* alpha-germanium monotelluride, -2.4% (0001) biaxial strain: r2SCAN meta-GGA (remark: without LO-TO splitting) highest phonon wavenumber at q = 0 (without LO–TO splitting) 172 cm^-1; vs expt.: unstrained GeTe (rhombohedral ferroelectric, R3m): highest zone-centre phonon = 127 cm⁻¹ (Raman scattering)
* ordered Zr0.5Ti0.5O2 (space group No. 119): DFT (PBEsol) (remark: without LO-TO splitting) highest phonon wavenumber at q = 0 (without LO–TO splitting) 660 cm^-1; vs expt.: Zr0.5Ti0.5O2 (alloy, Pbcn): highest zone-centre phonon = 799 cm⁻¹ (Raman spectroscopy)
* Cu4NH (space group No. 215): DFT (PBEsol) (remark: without LO-TO splitting) highest phonon wavenumber at q = 0 (without LO–TO splitting) 1373 cm^-1
* MoS2, sheet, +4% biaxial strain in its plane: REBO (force field) (remark: without LO-TO splitting) highest phonon wavenumber at q = 0 (without LO–TO splitting) 489 cm^-1
* Mn2Fe3Ni3 (space group No. 25): MEAM (force field) (remark: without LO-TO splitting) highest phonon wavenumber at q = 0 (without LO–TO splitting) 268 cm^-1
* WMo7 (space group P2/m): MACE-MPA-0 (machine-learned potential) (remark: without LO-TO splitting) highest phonon wavenumber at q = 0 (without LO–TO splitting) 236 cm^-1
* ordered Si0.5Ge0.5 (space group No. 6), uniaxially strained by -1% along [001]: GFN1-xTB (tight binding) (remark: without LO-TO splitting) highest phonon wavenumber at q = 0 (without LO–TO splitting) 435 cm^-1; vs expt.: Si0.5Ge0.5 (diamond-type random alloy, Fd-3m): highest zone-centre phonon = 490 cm⁻¹ (film, 300 K, Raman scattering)
* ordered LiCl0.5Br0.5 (space group No. 156), +2% (0001) biaxial strain: r2SCAN meta-GGA (remark: without LO-TO splitting) highest phonon wavenumber at q = 0 (without LO–TO splitting) 356 cm^-1
* ordered Hf0.5Ti0.5S2 (space group No. 164), -2% (0001) biaxial strain: rev-vdW-DF2 (remark: without LO-TO splitting) highest phonon wavenumber at q = 0 (without LO–TO splitting) 368 cm^-1
* CuGaSi (space group No. 216): DFT (PBE) (remark: without LO-TO splitting) highest phonon wavenumber at q = 0 (without LO–TO splitting) 264 cm^-1
* BaCaZr2O6 (space group I-42m): MACE-MPA-0 (machine-learned potential) (remark: without LO-TO splitting) highest phonon wavenumber at q = 0 (without LO–TO splitting) 745 cm^-1
* Ga4P3N (space group No. 38): DFT-LDA (remark: without LO-TO splitting) highest phonon wavenumber at q = 0 (without LO–TO splitting) 506 cm^-1
* CuAlCr2Se6 (space group No. 146): MACE-MPA-0 (machine-learned potential) (remark: without LO-TO splitting) highest phonon wavenumber at q = 0 (without LO–TO splitting) 250 cm^-1
* ordered Ta0.5Nb0.5N (space group No. 187): r2SCAN+D3(BJ)-ATM (remark: without LO-TO splitting) highest phonon wavenumber at q = 0 (without LO–TO splitting) 674 cm^-1
* ordered Ga0.75Al0.25P0.25Sb0.75 (space group No. 8): PET-MAD-S 1.6 (machine-learned potential) (remark: without LO-TO splitting) highest phonon wavenumber at q = 0 (without LO–TO splitting) 403 cm^-1
* Bi2ScAlO6 (space group No. 123): MACE-MPA-0 (machine-learned potential) (remark: without LO-TO splitting) highest phonon wavenumber at q = 0 (without LO–TO splitting) 700 cm^-1